{"formula": "Al₂GaAs₃", "sg": "Imm2", "case": "(010) facet, 18.1 Å film", "xc": "r²SCAN", "ionization potential [eV]": 5.45}
{"formula": "NbAlO₄", "sg": "Pbcn", "case": "(010) facet, 16.9 Å film", "xc": "PBE0", "calculated band gap [eV]": 4.94}
{"formula": "TiZrN", "sg": "Pmn2₁", "case": "neutral titanium-on-zirconium antisite (Ti_Zr), 24-atom cell, from the pure elements", "xc": "r2SCAN+rVV10", "remark": "doubtful: it includes the strain energy of another functional's geometry", "formation energy [eV]": 0.03}
{"formula": "CoFeVSi", "sg": "F4̄3m", "case": "neutral cobalt-on-vanadium antisite (Co_V), 32-atom cell, from the pure elements", "xc": "PET-OMat-S (machine-learned potential)", "formation energy [eV]": 0.94}
{"formula": "CuAu-type BiNa", "case": "neutral bismuth vacancy defect (Vac_Bi), 32-atom cell, Bi-rich", "xc": "PET-OMat-S (machine-learned potential)", "formation energy [eV]": 0.60}
{"formula": "berndtite (SnS₂)", "sg": "P3̄m1", "case": "sheet, 3 layers", "xc": "r2SCAN+D3(BJ)", "ionization potential [eV]": 6.99, "observed": "SnS2 (P-3m1): ionisation energy = 6.54 eV"}
{"formula": "Al₂CuNi", "sg": "P4/mmm", "xc": "rSCAN", "density of states within about 0.4 eV of the Fermi level [states/eV per atom]": 0.221}
{"formula": "Si2N2O", "sg": "Cmc21", "case": "Ge substituting for Si, 1 in 12", "xc": "r²SCAN", "lattice constant a [Å]": 8.927, "lattice constant b [Å]": 5.522, "lattice constant c [Å]": 4.878, "mean distance from the doped site to its 4 nearest neighbours [Å]": 1.799, "change in volume per atom [%]": 1.267}
{"formula": "rock-salt SnAs", "case": "(110) facet, 8.1 Å film", "xc": "GGA-PBE", "work function [eV]": 4.86}
{"formula": "Li2SrNb2O7", "sg": "Cmcm", "xc": "GGA-PBEsol", "lattice constant a [Å]": 17.96, "lattice constant b [Å]": 5.585, "lattice constant c [Å]": 5.570, "observed": "a = 18.007, b = 5.598, c = 5.592 Å (diffraction, on the paper's own axes)"}
{"formula": "GeTe", "sg": "Pnma", "xc": "GGA-PBE", "volume [Å³/atom]": 27.5, "observed": "GeTe (Fm-3m): volume = 27.27 Å³/atom (diffraction)"}
{"formula": "TaHfN₂", "sg": "P6̄m2", "case": "(112̄0) facet, 9.1 Å film", "xc": "GGA-PBE", "surface energy [J/m2]": 2.31}
{"formula": "BiSbSeTe₂", "case": "zinc dopant on an antimony site (Zn_Sb) in a sheet, 25% Zn", "xc": "HSE", "calculated widest gap near the Fermi level [eV]": 1.104, "calculated gap between filled and empty levels [eV]": 0.000}
{"formula": "KNO₃", "sg": "R3m", "xc": "r²SCAN", "lattice constant a [Å]": 5.455, "lattice constant c [Å]": 8.686, "observed": "a = 5.487, c = 9.156 Å (diffraction)"}
{"formula": "Al₆Ag", "sg": "C2/m", "xc": "MACE-MPA-0 (machine-learned potential)", "shear modulus (Hill average) [GPa]": 20.47, "Young's modulus (Hill average) [GPa]": 56.74}
{"formula": "Al₂NP", "sg": "P3m1", "case": "neutral oxygen interstitial defect (Oᵢ), under -2% of biaxial strain in the (0001) plane (on the ordered crystal's own axes), 36-atom cell, from the pure elements", "xc": "PBE+D3", "remark": "doubtful: it includes the strain energy of another functional's geometry", "formation energy [eV]": -1.78}
{"formula": "AlBN₂", "sg": "R3m", "xc": "MACE-MPA-0 (machine-learned potential)", "volume [Å³/atom]": 8.3}
{"formula": "Al₂PSb", "sg": "P3m1", "case": "(112̄0) facet, 18.4 Å film", "xc": "GGA-PBEsol", "surface energy [J/m2]": 0.50}
{"formula": "TaScBa₂O₆", "sg": "P4/mmm", "case": "neutral oxygen vacancy defect (Vac_O) (next to 2 Sc), 30-atom cell", "xc": "GGA-PBE", "remark": "doubtful: the moment doesn't fit the electron count, so bands are partly filled on this k-mesh", "net spin moment of the cell [μB]": 1.044, "largest spin moment on one atom [μB]": 0.038}
{"formula": "GaKF₄", "sg": "I4̄m2", "case": "(100) facet, 14.9 Å film", "xc": "LDA", "electron affinity [eV]": 4.53}
{"formula": "AlGa₃As₄", "sg": "Pm", "xc": "GGA-PBEsol", "mean distance from As to its 4 nearest neighbours [Å]": 2.455}
{"formula": "Sb₂S₃", "sg": "Pnma", "case": "tin dopant on an antimony site (Sn_Sb) (3-fold site), 1 in 16", "xc": "PBE+D3(BJ)", "remark": "doubtful", "net spin moment of the cell [μB]": 0.181, "largest spin moment on one atom [μB]": 0.038}
{"formula": "hexagonal CdTe", "case": "(101̄0) facet, 8.1 Å film", "xc": "GGA-PBE", "calculated band gap [eV]": 1.39, "observed": "CdTe (P63mc): band gap = 1.47 eV (film, UV-Vis absorption)"}
{"formula": "PbBe₂LiGe", "sg": "P4/nmm", "case": "(100) facet, 3.9 Å film", "xc": "GGA-PBE", "surface energy [J/m2]": 0.46}